PBEsol predicts that the (001) surface of rock salt SeSn (d_slab = 8.9 Å) has a theoretical smallest direct gap of 0.200 eV. Experimentally, bulk SeSn (orthorhombic, Pnma) has a smallest direct gap of 1.2 eV (300 K).

PBE0@PBE gives a two-dimensional (2D) nanosheet of Bi₂Ge₂Se₅ in No. 164 (layer count 2) a theoretical smallest direct gap of 1.358 eV.

LDA predicts that the (111) surface of cuprite-type Ag₂O (d_slab = 8.2 Å) has a theoretical smallest direct gap of 0.597 eV. In the lab, bulk Ag2O (Pn-3m) shows a band gap of 1.46 eV.

HSE06@PBE predicts that the (001) surface of GeO₄Si in No. 14 (d_slab = 9.4 Å) has a theoretical smallest direct gap of 4.489 eV.

PBE0@PBE gives Al3GaP4 in Cm a theoretical smallest direct gap of 3.148 eV.

r2SCAN gives the (11-20) surface of ScY2AlO6 in P-6m2 (5.3 Å film) a theoretical smallest direct gap of 3.487 eV.

HSE06@PBE gives a two-dimensional (2D) nanosheet of O₈Sn₇Zn in No. 8 (1L) a theoretical smallest direct gap of 3.552 eV.

optB86b-vdW gives a two-dimensional (2D) nanosheet of HfS₈TiZr₂ in No. 38 (layer count 2) a theoretical smallest direct gap of 1.060 eV.

vdW-DF predicts that a two-dimensional (2D) nanosheet of γ-GaSe (layer count 2) has a theoretical smallest direct gap of 1.651 eV. Measurements on GaSe (R3m) find a band gap of 2.3 eV (film, doped, 3 layers, 77 K, Scanning tunnelling spectroscopy).

PBE0@PBE gives the (100) surface of monoclinic O₂Zr in No. 14 (d_slab = 15.2 Å) a theoretical smallest direct gap of 6.078 eV. In experiments on bulk O2Zr (monoclinic, P21/c), the smallest direct gap is 5.3 eV (electron energy loss spectroscopy).

r2SCAN+rVV10 gives a two-dimensional (2D) nanosheet of skippenite (Bi₂Se₂Te) in No. 166 (1L) a theoretical smallest direct gap of 1.705 eV. When bulk Bi2Se2Te (alloy, R-3m) is measured, the band gap is 0.25 eV (ARPES at 10-80 K).

r2SCAN gives a two-dimensional (2D) nanosheet of MoTe₄W in No. 59 (1L) a theoretical smallest direct gap of 1.203 eV.

LDA gives a thin film exposing the (101̄0) face of CdTe (ca. 12 Å thick, outermost tellurium exchanged for selenium) a theoretical smallest direct gap of 1.038 eV.

HSE06@PBE gives a sheet of BiSbTe3 in P21/m (2 layers) a theoretical smallest direct gap of 0.734 eV.

PBE predicts that the (110) surface of GeSn in No. 216 (H-passivated thin film, t = 4.4 Å) has a theoretical smallest direct gap of 1.662 eV.

PBEsol gives the (112̄0) surface of AsGaInN in No. 156 (d_slab = 3.6 Å) a theoretical smallest direct gap of 1.375 eV.